{"compound": "K-Cd-Sn-Bi compound K2CdSnBi2", "space_group": "P3m1", "method": "HISS", "remark": "without LO-TO splitting", "highest zone-center phonon [cm-1]": 156}
{"compound": "MgCd3STe3", "space_group": "P3m1", "method": "PET-MAD-S 1.6+D3(BJ) (machine-learned potential)", "lowest optical phonon at the zone centre (negative if imaginary) [cm⁻¹]": 18.29, "mean lattice thermal conductivity at 300 K [W/(m K)]": 2.951, "lattice thermal conductivity across the c axis at 300 K [W/(m K)]": 3.251, "lattice thermal conductivity along the c axis at 300 K [W/(m K)]": 2.352, "mean lattice thermal conductivity at 300 K with a single isotope of each element [W/(m K)]": 2.998}
{"compound": "Ti-Au compound TiAu2", "space_group": "P4/nmm", "method": "HSE", "calculated band gap [eV]": 0.00}
{"compound": "Sr2CaI6 (strontium calcium iodide)", "space_group": "P-62m", "method": "r2SCAN+D3(BJ)-ATM", "remark": "doubtful: the cell and its end members may not have kept one structure", "energy of mixing from SrI2 and CaI2 in the P-62m structure [meV/atom]": -9.398}
{"compound": "Ni2Co2AsP", "space_group": "Imma", "method": "GGA-PBEsol", "remark": "doubtful: the average over energy may be far from the value at the Fermi level itself, and can even change the other way", "density of states within about 0.4 eV of the Fermi level [states/eV per atom]": 0.455}
{"compound": "BaZrN2", "space_group": "I-42d", "method": "r²SCAN", "remark": "doubtful", "electron effective mass [m_e]": 0.88}
{"compound": "Ba-Sr-Ca compound Ba2SrCa", "space_group": "Cmmm", "method": "r²SCAN", "remark": "doubtful", "mean Fermi velocity [10⁵ m/s]": 2.452}
{"compound": "Au5Pt3", "space_group": "P4/mmm", "method": "r²SCAN", "volume [Å³/atom]": 16.6}
{"compound": "SnGe3SeTe3", "space_group": "Pm", "system": "-1% biaxial strain parallel to (001)", "method": "r2SCAN+rVV10", "volume [Å³/atom]": 27.8}
{"compound": "wurtzite-derived Zn2PN3", "method": "HSE", "calculated smallest direct gap [eV]": 4.991}
{"compound": "GeSi5C5Sn", "space_group": "P3m1", "system": "biaxially strained by +1.6% in the (0001) plane, cell otherwise fixed", "method": "HSE", "calculated band gap [eV]": 0.00}
{"compound": "Sr-Pt-Cd compound SrPt2Cd3", "space_group": "P6/mmm", "method": "r²SCAN", "elastic constant C33 [GPa]": 178.7, "elastic constant C44 [GPa]": 38.88, "Poisson's ratio (Hill average)": 0.330, "longitudinal speed of sound in a polycrystal [km/s]": 3.540, "transverse speed of sound in a polycrystal [km/s]": 1.783, "elastic Debye temperature [K]": 212.3}
{"compound": "MgO", "space_group": "Fm-3m", "method": "evGW0@r2SCAN", "calculated smallest direct gap [eV]": 8.188, "measured": "band gap 7.8 eV (rock-salt, approximate)"}
{"compound": "Fe2Co", "space_group": "I4/mmm", "system": "at 8 GPa", "method": "PBEsol+SOC", "magnetic moment [μB/atom]": 2.31}
{"compound": "LiCdInSe3 (lithium cadmium indium selenide)", "space_group": "Cm", "system": "+1.2% biaxial strain parallel to (001)", "method": "LDA", "energy relative to the unstrained cell [meV/atom]": 1.172, "mean in-plane stress, positive in tension [GPa]": 0.636}
{"compound": "KMgAgTe2 (potassium magnesium silver telluride)", "space_group": "I-4m2", "method": "GGA-PBEsol", "calculated smallest direct gap [eV]": 1.479}
{"compound": "Cd3Sc3As3SeS2", "space_group": "Cm", "method": "r²SCAN", "mean electronic relative permittivity": 6.865, "long-wavelength refractive index (mean over directions)": 2.620}
{"compound": "WB2", "space_group": "Cmmm", "method": "r2SCAN+rVV10", "density of states within about 0.4 eV of the Fermi level [states/eV per atom]": 0.423}
{"compound": "InB3N4", "space_group": "Pm", "method": "r²SCAN", "formation energy [eV/atom]": -0.57}
{"compound": "Ru-Pt compound RuPt", "space_group": "P4/mmm", "method": "PBEsol+DMFT", "largest lasting moment of a d shell in the paramagnet [μB]": 0.240, "largest instantaneous moment of a d shell [μB]": 1.618, "mass enhancement of the quasiparticles": 1.196}
{"compound": "Cu-Sn compound Cu7Sn", "space_group": "Fm-3m", "method": "HSE", "volume [Å³/atom]": 13.3}
{"compound": "GaTlMg2Li2O6", "space_group": "C2", "system": "-0.75% biaxial strain parallel to (001)", "method": "MACE-MPA-0 (machine-learned potential)", "volume [Å³/atom]": 10.2}
{"compound": "Ti2GaSb3 (titanium gallium antimonide)", "space_group": "P-4m2", "method": "PET-OMAD-S (machine-learned potential)", "bulk modulus [GPa]": 97}
{"compound": "WP2", "space_group": "C2/m", "method": "PET-OMAD-S (machine-learned potential)", "volume [Å³/atom]": 14.5, "measured": "volume 14.60 Å³/atom (diffraction)"}
{"compound": "O", "space_group": "P3221", "method": "HSE06+D3", "density [g/cm³]": 2.097, "mean distance to the nearest neighbour [Å]": 1.404, "lattice constant a [Å]": 6.606, "lattice constant c [Å]": 3.017, "mean distance from the O site to its 2 nearest neighbours [Å]": 1.404, "measured": "O2 (solid): density 1.512 g/cm³ (30 K)"}
{"compound": "TiMo3S6Te2", "space_group": "P3m1", "method": "PET-OMat-S (machine-learned potential)", "remark": "doubtful: it includes the strain energy of another functional's geometry", "formation energy [eV/atom]": -0.75}
{"compound": "VPb2Cl6 (vanadium lead chloride)", "space_group": "C2/m", "method": "PBEsol+DMFT", "largest lasting moment of a d shell in the paramagnet [μB]": 2.969, "largest instantaneous moment of a d shell [μB]": 3.043}
{"compound": "CaMg5Sb4", "space_group": "P-3m1", "method": "r²SCAN", "elastic Debye temperature [K]": 259.3}
{"compound": "Cu2AlSi2 (copper aluminum silicide)", "space_group": "P-3m1", "method": "GGA-PBEsol", "lowest optical phonon at the zone centre (negative if imaginary) [cm⁻¹]": -36.94}
{"compound": "WRu2", "space_group": "P-1", "method": "HISS", "density of states within about 0.2 eV of the Fermi level [states/eV per atom]": 0.553}
{"compound": "BeZn2Te3 (beryllium zinc telluride)", "space_group": "P3m1", "method": "r2SCAN+rVV10", "remark": "doubtful: it includes the strain energy of another functional's geometry", "formation energy [eV/atom]": -0.48}
{"compound": "KLaZr2O6 (potassium lanthanum zirconium oxide)", "space_group": "Imm2", "method": "r²SCAN", "formation energy [eV/atom]": -3.53}